Computed values

1. ordered InP₀.₅As₀.₅ (space group P3m1): DFT (LDA) volume per atom 26.0 Å^3/atom
2. Fe₃NiSi (space group P2₁3), (001) biaxial strain, ε = +2.4%: DFT (PBEsol) volume per atom 11.2 Å^3/atom
3. PtAuSn₈ (space group C222), (010) biaxial strain, ε = -2.4%: DFT (PBE) volume per atom 25.0 Å^3/atom
4. ordered ZnS₀.₆Se₀.₄ (space group Cm): PET-MAD-S 1.6 (machine-learned potential) volume per atom 20.8 Å^3/atom
5. CsCl-type NiMn: DFT (LDA) volume per atom 11.3 Å^3/atom [measured: volume = 13.23 Å³/atom (diffraction)]
6. CuAl₃ (space group R-3m): PET-OMat-S (machine-learned potential) volume per atom 15.1 Å^3/atom
7. ordered SrHf₀.₅Zr₀.₅O₃ (space group Fm-3m): SevenNet-0 (machine-learned potential) volume per atom 14.5 Å^3/atom
8. IrPt (space group R-3m): MACE-MPA-0 (machine-learned potential) volume per atom 14.9 Å^3/atom
9. HfZr₂MoSi₄ (space group Pmmm): DFT (PBEsol) volume per atom 16.5 Å^3/atom
10. SnGe9 (space group R3m): WC volume per atom 24.7 Å^3/atom
11. NbReS₄ (space group P-6m2): rev-vdW-DF2 volume per atom 18.3 Å^3/atom
12. VPtS₄ (space group P2/m), at 6 GPa: CHGNet 0.3.0 (machine-learned potential) (remark: doubtful: it relaxed to a cell whose proportions differ from the given one's by over 8%) volume per atom 16.4 Å^3/atom
13. V₂NbTa₂C₅ (space group Immm), uniaxial strain ε = +2.4% along [010]: MACE-MPA-0 (machine-learned potential) volume per atom 10.6 Å^3/atom
14. Hf₃MoN₂ (space group Amm2), uniaxial strain ε = +2.4% along [001]: DFT (PBEsol) volume per atom 14.4 Å^3/atom
15. InS (space group P6₃/mmc): PBE+D3 volume per atom 26.6 Å^3/atom [measured: InS (Pnnm): volume = 23.29 Å³/atom (diffraction)]
16. W5Mo2N7 (space group P-6m2), -1% uniaxial strain along [0001]: PET-OMat-S (machine-learned potential) volume per atom 10.3 Å^3/atom
17. AuCuSn2 (space group P-3m1), +2.4% uniaxial strain along [0001]: DFT (PBEsol) volume per atom 20.4 Å^3/atom
18. ordered In₀.₅Ga₀.₅Sb (space group P3m1), (0001) biaxial strain, ε = +1%: DFT (PBEsol) volume per atom 32.1 Å^3/atom
19. PdS₂ (space group Pbca): PBE+D3(BJ) volume per atom 18.2 Å^3/atom [measured: volume = 18.99 Å³/atom (diffraction)]
20. SnO (space group Pmn21): r2SCAN+D3(BJ) volume per atom 19.0 Å^3/atom [measured: SnO (P4/nmm): volume = 17.48 Å³/atom (diffraction)]
21. ordered NbS₁.₅Se₀.₅ (space group P3m1), (0001) biaxial strain, ε = -1%: GFN1-xTB (tight binding) volume per atom 16.2 Å^3/atom
22. PdPb₂ (space group I4/mcm), at 1.5 GPa: MACE-MPA-0 (machine-learned potential) volume per atom 23.8 Å^3/atom [measured: PdPb2 (I4/mcm) at ambient pressure: volume = 22.95 Å³/atom (diffraction)]
23. Nd2CuO4 (space group I4/mmm): DFT (PBEsol) volume per atom 12.7 Å^3/atom [measured: volume = 13.57 Å³/atom (293 K, diffraction)]
24. GaAl₂NAs₂ (space group P3m1): PET-MAD-S 1.6 (machine-learned potential) volume per atom 18.5 Å^3/atom